| Formula | Symmetry | Case | Method | Remark | Result | experimental value |
|---|---|---|---|---|---|---|
| InAl3P2As2 | Cm | - | PET-MAD-S 1.6 (machine-learned potential) | - | VRH shear modulus G 38.54 GPa; E_Hill 97.48 GPa; VRH Poisson's ratio 0.265; HV (empirical estimate) 5.820 GPa; polycrystalline longitudinal sound velocity 5.713 km/s; polycrystalline shear wave velocity 3.232 km/s | - |
| GaAlO3 | #8 | substitutional Pb on the Ga site (site 2 of 3), 1 in 9 | PET-OMat-S (machine-learned potential) | - | energy of substitution 3.15 eV | - |
| V2CS(11-20) slab | #166 | 7.6 Å film | DFT-HSE06 | - | electron work function 4.27 eV | - |
| triiron tetraselenide | #148 | substitutional Ni on the Fe site, 1 in 12 | BEEF-vdW | - | density of states N(E) averaged over approximately EF ± 0.4 eV 0.670 states/eV per atom; spin polarisation of the electronic states near the Fermi level -9.21 %; total spin moment ms of the cell 17.89 μ_B; maximum atom-resolved spin moment 1.861 μ_B | - |
| RuPdO4 | - | (010)-cut slab, about 10 Å thick ({110} on the underlying tetragonal axes), with N for the outermost O | PBEsol+DMFT | - | largest long-lived d-shell local moment in the paramagnetic state 1.038 μ_B; largest instantaneous d-shell magnetic moment 1.792 μ_B | - |
| Sc5Pd4Al(110) slab | #123 | 9.3 Å film | DFT-HSE06 | - | calculated E_gap 0.00 eV | - |
| monoclinic indium orthovanadate | #12 | substitutional Ge on the vanadium site (site 1 of 2), 1 in 4 | DFT-r2SCAN | - | total spin moment ms of the cell 1 μ_B; maximum atom-resolved spin moment 0.367 μ_B | - |
| La2Cu3Al(10-10) slab | #194 | 9.6 Å film | DFT-r2SCAN | - | surface formation energy 0.99 J/m2 | - |
| La3Rh2AgIn3(10-10) slab | #189 | 13.1 Å film | DFT-r2SCAN | - | surface formation energy 1.02 J/m2 | - |
| Y2Ir6B | #225 | - | optB88-vdW | - | density of states N(E) averaged over approximately EF ± 0.4 eV 0.506 states/eV per atom | - |
| YbSb2O4Cl | P4/mmm | - | SevenNet-0 (machine-learned potential) | - | atomic volume 15.4 Å³/atom | - |
| Y2S2Se | #71 | substitutional P on the S site, 1 in 14 | DFT-PBEsol | - | total spin moment ms of the cell 1 μ_B; maximum atom-resolved spin moment 0.418 μ_B | - |
| Ca3ZnAl3Ge2(10-10) slab | #189 | 6.0 Å film | DFT-HSE06 | - | electron work function 3.39 eV | - |
| BaSrSi(110) slab | #216 | 10.9 Å film | r2SCAN+SOC | - | calculated smallest valence-to-conduction band gap at the same k-point 0.473 eV | - |
| CaAuZn2Ge | #107 | neutral Au monovacancy, 25-atom cell, from the pure elements | WC | doubtful: it includes the strain energy of another functional's geometry | formation energy 1.79 eV | - |
| Zr6MnCu | #65 | - | PET-OMat-S (machine-learned potential) | - | atomic volume 20.0 Å³/atom | - |
| MgPb2SnSe4(010) slab | #12 | 6.3 Å film | DFT-r2SCAN | - | mean distance to the closest neighbouring atom 2.725 Å; height difference between the highest and lowest nuclei in the film 4.330 Å; shortest interatomic distance d_min 2.492 Å | - |
| ordered Sr0.5Ca1.5Ge | #26 | - | DFT-HSE06 | - | formation energy per atom -0.65 eV/atom | - |
| CuZn3Ga(100) slab | #63 | 8.6 Å film | DFT-r2SCAN | - | surface formation energy 0.90 J/m2 | - |
| LaIrCoP2 | #119 | - | DFT-r2SCAN | - | density of states N(E) averaged over approximately EF ± 0.4 eV 0.595 states/eV per atom | - |
| Fe2CrCSn | #123 | neutral Cr on the Sn site, 30-atom cell | PBEsol+DMFT | - | largest long-lived d-shell local moment in the paramagnetic state 2.568 μ_B; largest instantaneous d-shell magnetic moment 3.280 μ_B | - |
| B1 strontium sulphide | - | neutral Sr monovacancy, 32-atom cell | DFT-HSE06 | - | calculated largest gap near EF 3.258 eV; calculated E_gap (HOMO-LUMO) 0.000 eV; total spin moment ms of the cell 2 μ_B; maximum atom-resolved spin moment 0.172 μ_B | undoped SrS (Fm-3m): band gap 4.1 eV |
| YZr5Zn6 | Immm | - | DFT-PBEsol | - | compression modulus 107 GPa | - |
| Rh2Cu5(100) slab | #15 | 11.4 Å film | DFT-HSE06 | - | density of states N(E) averaged over approximately EF ± 0.2 eV 0.426 states/eV per atom | - |
| HgSnSe | P3m1 | Ge substituting for Sn, 1 in 9 | DFT-HSE06 | - | calculated E_gap (HOMO-LUMO) 0.000 eV | - |
| Sc2Al3Ge2(100) slab | #12 | 9.6 Å film | r2SCAN+SOC | - | density of states N(E) averaged over approximately EF ± 0.2 eV 0.542 states/eV per atom | - |
| BaZn3Ga(100) slab | #107 | 9.0 Å film | DFT-PBEsol | - | surface formation energy 0.82 J/m2 | - |
| Zr3Zn4Se | #140 | substitutional Fe on the Zn site, 1 in 16 | DFT-r2SCAN | - | density of states N(E) averaged over approximately EF ± 0.4 eV 0.473 states/eV per atom; spin polarisation of the electronic states near the Fermi level -3.30 %; maximum atom-resolved spin moment 2.680 μ_B | - |
| YPt2Cu | #123 | neutral interstitial H atom, 32-atom cell, from the pure elements | DFT-r2SCAN | doubtful | formation energy 0.57 eV | - |
| ordered MoSe1.5Te0.5 | #156 | substitutional Fe on the Mo site (next to 3 Se and 3 Te), 1 in 8 | DFT (LDA) | - | total spin moment ms of the cell 2 μ_B; maximum atom-resolved spin moment 2.136 μ_B | - |
| CaLa2InO | #123 | - | DFT-HSE06 | - | density of states N(E) averaged over approximately EF ± 0.4 eV 0.418 states/eV per atom | - |
| bismuth selenide iodide(010) slab | #62 | 6.3 Å film | DFT-r2SCAN | - | ionization potential 5.76 eV | BiSeI (Pnma): ionisation energy 6.3 eV (approximate, BiOI contamination on sample surface) |